HSE06 hybrid DFT gives MnBO3 (R-3c) a largest local spin magnetic moment μ_spin of 3.998 μ_B.
DD-r2SCANH predicts that triclinic Zn₂HgS₃ (P1, #1) has a theoretical band gap Eg of 1.87 eV.
PET-OMat-S (machine-learned potential) predicts that orthorhombic WV₃O₈ (Cmmm, #65) (biaxial ε∥ = -1%, (001) plane) has a volume of 10.9 Å^3/atom.
HSE06+D3(BJ) predicts that triclinic C₂₀H₁₇N₃O₃ (P1, #1) (at p = 1.5 GPa) (remark: doubtful: the cell isn't fully relaxed) has a volume of 8.8 Å^3/atom. In the lab, C20H17N3O3 (P1) at ambient pressure shows a volume of 10.45 Å³/atom (293 K, diffraction).
GGA-PBEsol predicts that rhombohedral CoPtGeSi₃ (R3m, #160) has a volume of 14.6 Å^3/atom.
PBEsol+D3 gives tetragonal CO₂ (P4₂/mnm, #136) (at p = 0.5 GPa) (remark: without LO-TO splitting) a top zone-centre optical mode of 2364 cm⁻¹. Experiment gives CO2 (alpha-CO2 (cubic), Pa-3) a highest zone-centre phonon of 2344 cm⁻¹ (film, 65 K, infrared transmission spectroscopy).
r2SCAN meta-GGA predicts that SrLaZn2Si2 (P-3m1) has a volume of 23.2 Å^3/atom.
MACE-MPA-0 (machine-learned potential) predicts that rhombohedral ZnBi₂PbO₆ (R3, #146) has a G_Hill of 13.56 GPa, a Young's modulus (Voigt–Reuss–Hill average) of 38.09 GPa, a stiffness matrix element C11 of 143.2 GPa, a stiffness matrix element C12 of 90.58 GPa, a stiffness matrix element C13 of 29.11 GPa and a stiffness matrix element C33 of 76.80 GPa.
MACE-MPA-0 (machine-learned potential) gives tetragonal Ni₄Cu₃ (I4/mmm, #139) (biaxial ε∥ = -0.75%, (001) plane) an E_strain of 0.829 meV atom⁻¹ and an average in-plane stress (tensile positive) of -1.599 GPa.
r2SCAN meta-GGA predicts that monoclinic Ti₃Si₅Ge (C2, #5) (uniaxial strain ∥ [100]: -2.25%) has a near-Fermi-level density of states (DOS, window half-width ≈ 0.2 eV) of 0.387 states/eV per atom, an E_strain of 7.311 meV atom⁻¹ and a σ_uniaxial (tensile > 0) of -7.443 GPa.
r2SCAN meta-GGA gives hexagonal PdCuIn₂ (P6̄m2, #187) a cell parameter a of 3.152 Å, a c-axis length of 8.371 Å, a ρ of 9.215 g/cc and a nearest-neighbor distance averaged over all atoms of 2.765 Å.
GGA-PBEsol gives monoclinic HfZr₂PdNi₃Sb₄ (Pm, #6) (+1.6% (001) biaxial strain, out-of-plane dimension fixed) a theoretical band gap Eg of 0.00 eV.
AM05 gives α-GeTe (R3m, #160) ([11̄00], [112̄0] shear strain component = +3%) a theoretical minimum direct band gap of 0.673 eV.
r2SCAN meta-GGA predicts that tetragonal SrCaCoMoO₆ (P4₂/m, #84) has a net magnetization of 0.30 μ_B/atom.
GGA-PBEsol gives Mn4P3 (C2/m) (on the lattice of Mn4As3) a nearest-neighbor distance averaged over all atoms of 2.340 Å and an average distance from the P site to the atoms in its nearest-neighbour shell of 2.440 Å.
PET-OMat-S (machine-learned potential) predicts that orthorhombic GaAlPSb (Pmc2₁, #26) has a lowest Γ-point phonon frequency excluding acoustic modes (imaginary reported as negative) of 55.20 cm⁻¹.
GGA-PBEsol predicts that monoclinic W₂Pt₂AlCu (P2₁/m, #11) has a volume of 14.5 Å^3/atom.
GFN1-xTB (tight binding) predicts that zinc-blende TiC (F-43m) has a volume of 12.0 Å^3/atom. Experiment gives TiC (Fm-3m) a volume of 10.13 Å³/atom (diffraction).
rSCAN gives trigonal BaIrGeO₆ (P312, #149) (biaxial ε∥ = -1%, (0001) plane) a near-Fermi-level density of states (DOS, window half-width ≈ 0.2 eV) of 0.889 states/eV per atom and a largest local spin magnetic moment μ_spin of 0.001 μ_B.
r2SCAN-L predicts that rhombohedral CaIn₂GeO₆ (R3, #146) (R3 ordering, 80% unlike pairs) (remark: doubtful: it includes the strain energy of another functional's geometry) has an energy relative to the R3̄ ordering with 40% unlike pairs of -28.92 meV atom⁻¹.
SevenNet-0 (machine-learned potential) gives YSc2Al2N5 (R3m) a volume of 11.0 Å^3/atom.
HSE06 hybrid DFT predicts that LiCu2SbS4 (I-42m) has a theoretical band gap Eg of 1.28 eV.
rVV10 predicts that monoclinic C₂H₆Zn (P2₁/c, #14) (at p = 8 GPa) has a theoretical band gap Eg of 3.78 eV.
PET-OMat-S (machine-learned potential) gives monoclinic AgGe₂As₃ (Cc, #9) a volume of 25.0 Å^3/atom.